Calculated properties

DFT (r2SCAN) predicts that tetragonal Sr2Pb2HoCu3O8 in P4/mmm, No. 123 has a volume of 14.2 Å³ per atom.
DFT (r2SCAN) predicts that tetragonal La5RuIn in P4/mmm, No. 123 has a volume of 30.8 Å³ per atom.
DFT (r2SCAN) predicts that Zr4RhPt in Cmmm has a volume of 19.6 Å³ per atom.
r2SCAN+rVV10 gives tetragonal C2H3InO5 in I-42d, No. 122 a volume of 10.6 Å³ per atom. Experimentally, it has a volume of 10.66 Å³/atom (298 K, diffraction).
DFT (r2SCAN) predicts that tetragonal Ba2Mg3AgSn4 in P-4m2, No. 115 has a volume of 28.6 Å³ per atom.
r2SCAN+rVV10 gives orthorhombic Sn3SbTe2 in Immm, No. 71 a volume of 30.3 Å³ per atom.
DFT (r2SCAN) predicts that hexagonal DyPdIn in P-62m, No. 189 has a volume of 21.6 Å³ per atom.
r2SCAN+rVV10 predicts that VS4Br in C2/c has a volume of 22.4 Å³ per atom.
DFT (r2SCAN) gives tetragonal ZrNbGe2Sb2 in P4mm, No. 99 a volume of 20.1 Å³ per atom.
DFT (r2SCAN) gives NaBa2Ag2 in P4/mbm a volume of 36.4 Å³ per atom.
r2SCAN+U gives NiMn7(PO4)12 in P1 a volume of 11.4 Å³ per atom.
DFT (r2SCAN) gives tetragonal PrErCu2O2S2 in P4mm, No. 99 a volume of 15.7 Å³ per atom.
DFT (r2SCAN) gives BaMg2AgAu4 in R-3m a volume of 22.5 Å³ per atom.
DFT (r2SCAN) predicts that KSrY(BO3)2 in P21/m has a volume of 13.2 Å³ per atom.
DFT (r2SCAN) gives tetragonal Sr2Zn3Al5 in P-4m2, No. 115 a volume of 21.0 Å³ per atom.
r2SCAN+rVV10 predicts that C14H8Mn2N2O10 in P21/c has a volume of 10.3 Å³ per atom.
r2SCAN+U predicts that orthorhombic Mg14ZnNiO16 in Pmmm, No. 47 has a volume of 9.3 Å³ per atom.
DFT (r2SCAN) gives tetragonal Au5SnGe in P4/mmm, No. 123 a volume of 19.3 Å³ per atom.
r2SCAN+rVV10 predicts that K2Ag2HfTe4 in C222 has a volume of 33.0 Å³ per atom.
DFT (r2SCAN) gives orthorhombic CaNiAl in Pbcm, No. 57 a volume of 19.1 Å³ per atom.
DFT (r2SCAN) predicts that monoclinic RbAuH4 in C2/c, No. 15 has a volume of 17.2 Å³ per atom.
r2SCAN+rVV10 gives At3Cl2 in P1 a volume of 41.6 Å³ per atom.
r2SCAN+rVV10 predicts that Li3PaBr8 in R-3m has a volume of 28.1 Å³ per atom.
DFT (r2SCAN) gives Ba3Al5 in P63/mmc a volume of 29.3 Å³ per atom.